Computed values

Within GAM, the (100) surface of Ni4ZnAl [C2/m] (11.5 Å film) is found to have a density of states within about 0.2 eV of the Fermi level of 0.879 states/eV per atom. The (10$\bar{1}$0) facet of NiCuSn$_2$ [P$\bar{3}$m1, #164] (film thickness 13.9 Å) was studied in DFT-PBEsol, where its density of states within about 0.2 eV of the Fermi level equals 0.484 states/eV per atom. The (110) facet of FePt$_5$ [P4/mmm, #123] (film thickness 5.8 Å) was studied in DFT-HSE06, where its density of states within about 0.2 eV of the Fermi level equals 0.524 states/eV per atom, its spin polarisation near the Fermi level equals -18.52 % and its largest spin moment on one atom equals 3.733 μB. The (101) surface of CaLa2Cu2O6 [I4/mmm] (11.1 Å film) was studied in r²SCAN+D3(BJ), where its density of states within about 0.2 eV of the Fermi level equals 0.252 states/eV per atom. The (100) facet of Fe$_6$Ga$_2$Al [C2/m, #12] (film thickness 3.9 Å) was studied in DFT-r2SCAN (remark: doubtful: the cells may differ in a second way, such as a distortion that only some of them made, so their differences needn't come from the stated change), where its density of states within about 0.2 eV of the Fermi level equals 0.554 states/eV per atom and its spin polarisation near the Fermi level equals -10.24 %. Within DFT-PBEsol, a (100) film of Ca2AlF8 (about 13 Å thick (on the ordered crystal's own axes)) is found to have a density of states within about 0.2 eV of the Fermi level of 1.018 states/eV per atom. The (110) facet of Rh$_2$NiSn [Fm$\bar{3}$m, #225] (film thickness 8.6 Å) was studied in HSE12, where its density of states within about 0.2 eV of the Fermi level equals 0.253 states/eV per atom, its spin polarisation near the Fermi level equals 10.70 % and its largest spin moment on one atom equals 1.468 μB. The (100) surface of La5P4Sb [C2/m] (18.6 Å film) was studied in DFT-r2SCAN, where its density of states within about 0.2 eV of the Fermi level equals 0.147 states/eV per atom. The (100) surface of Cu8P [I4/mmm] (15.1 Å film) was studied in DFT-r2SCAN, where its density of states within about 0.2 eV of the Fermi level equals 0.335 states/eV per atom. Within HISS, tetragonal DyCu2Si2 [I4/mmm] is found to have a density of states within about 0.2 eV of the Fermi level of 0.170 states/eV per atom, a spin polarisation near the Fermi level of 1.11 % and a largest spin moment on one atom of 5.045 μB. In experiments on it, the ordered moment is 8.2 μB (for Dy, neutron powder diffraction). Within DFT-HSE06, a (110) film of YPdNiIn (about 9 Å thick) is found to have a density of states within about 0.2 eV of the Fermi level of 0.455 states/eV per atom. Within DFT-r2SCAN, the (110) surface of La2CoPtGe4 [Amm2] (6.1 Å film) is found to have a density of states within about 0.2 eV of the Fermi level of 0.500 states/eV per atom. The (010) facet of ZrTiN [C2/m, #12] (film thickness 9.5 Å) was studied in HSEsol, where its density of states within about 0.2 eV of the Fermi level equals 0.561 states/eV per atom. Within DFT-HSE06, the (101) surface of La2Ta2O5Se2 [I4/mmm] (12.0 Å film) is found to have a density of states within about 0.2 eV of the Fermi level of 0.293 states/eV per atom. Within DFT-HSE06, the (010) facet of CeCoC$_2$ [Cc, #9] (film thickness 7.8 Å) is found to have a density of states within about 0.2 eV of the Fermi level of 0.410 states/eV per atom. Within DFT-r2SCAN, the (010) facet of Au$_6$Ag$_2$Ge [Cmmm, #65] (film thickness 21.1 Å) is found to have a density of states within about 0.2 eV of the Fermi level of 0.352 states/eV per atom. Within vdW-DF3-opt1, the (110) facet of MgTaIr$_2$ [P4/mmm, #123] (film thickness 6.3 Å) is found to have a density of states within about 0.2 eV of the Fermi level of 0.848 states/eV per atom. The (11$\bar{2}$0) facet of Hf$_2$NbMoC$_4$ [R3m, #160] (film thickness 8.0 Å) was studied in AM05, where its density of states within about 0.2 eV of the Fermi level equals 0.360 states/eV per atom. Within DFT-HSE06, the (010) facet of ZrMo$_2$B$_4$ [Immm, #71] (film thickness 8.2 Å) is found to have a density of states within about 0.2 eV of the Fermi level of 0.306 states/eV per atom. A (010) film of MoCr (about 11 Å thick ({110} on the underlying cubic axes), with Ti for the outermost Cr) was studied in DFT (LDA), where its density of states within about 0.2 eV of the Fermi level equals 0.880 states/eV per atom. Within TM, the (100) surface of TiPd2Sn [I4/mmm] (4.3 Å film) is found to have a density of states within about 0.2 eV of the Fermi level of 0.841 states/eV per atom. Within DFT-r2SCAN, a (001) film of Ti3SiC (about 12 Å thick (on the ordered crystal's own axes)) is found to have a density of states within about 0.2 eV of the Fermi level of 0.773 states/eV per atom. The (100) surface of SrRuGe3 [I4mm] (8.9 Å film) was studied in DFT-PBEsol, where its density of states within about 0.2 eV of the Fermi level equals 0.661 states/eV per atom. The (100) surface of Cd5S3Se2 [Immm] (5.8 Å film) was studied in DFT (LDA), where its density of states within about 0.2 eV of the Fermi level equals 0.420 states/eV per atom. The (110) facet of Au$_4$Al$_3$ [I4/mmm, #139] (film thickness 9.8 Å) was studied in DFT-PBEsol, where its density of states within about 0.2 eV of the Fermi level equals 0.320 states/eV per atom. Within DFT-r2SCAN, the (010) facet of AgAl$_3$ [Pmmn, #59] (film thickness 6.0 Å) (remark: doubtful) is found to have a density of states within about 0.2 eV of the Fermi level of 0.453 states/eV per atom. A (001)-oriented slab of MgZr (~10 Å thick ({100} of the parent cubic lattice), outermost Mg replaced by Zn) was studied in DFT-r2SCAN, where its density of states within about 0.2 eV of the Fermi level equals 1.038 states/eV per atom. Within DFT-HSE06, the (0001) facet of Pt$_3$Te$_8$ [R$\bar{3}$, #148] (film thickness 10.8 Å) is found to have a density of states within about 0.2 eV of the Fermi level of 0.323 states/eV per atom. Within DFT (LDA), YPtZnAl$_2$ [I4mm, #107] is found to have a density of states within about 0.2 eV of the Fermi level of 0.509 states/eV per atom. A (100)-oriented slab of Ca$_3$Mg$_2$Zn$_2$ (~11 Å thick, indexed on the ordered crystal's axes, outermost Mg replaced by In) was studied in vdW-DF3-opt2, where its density of states within about 0.2 eV of the Fermi level equals 0.878 states/eV per atom. Within WC, the (100) facet of HfNb$_2$Si$_2$ [P4/mbm, #127] (film thickness 13.6 Å) is found to have a density of states within about 0.2 eV of the Fermi level of 0.642 states/eV per atom. The (11$\bar{2}$0) facet of La$_2$Zr$_3$Zn$_2$ [R3m, #160] (film thickness 10.2 Å) was studied in DFT-PBEsol, where its density of states within about 0.2 eV of the Fermi level equals 1.141 states/eV per atom.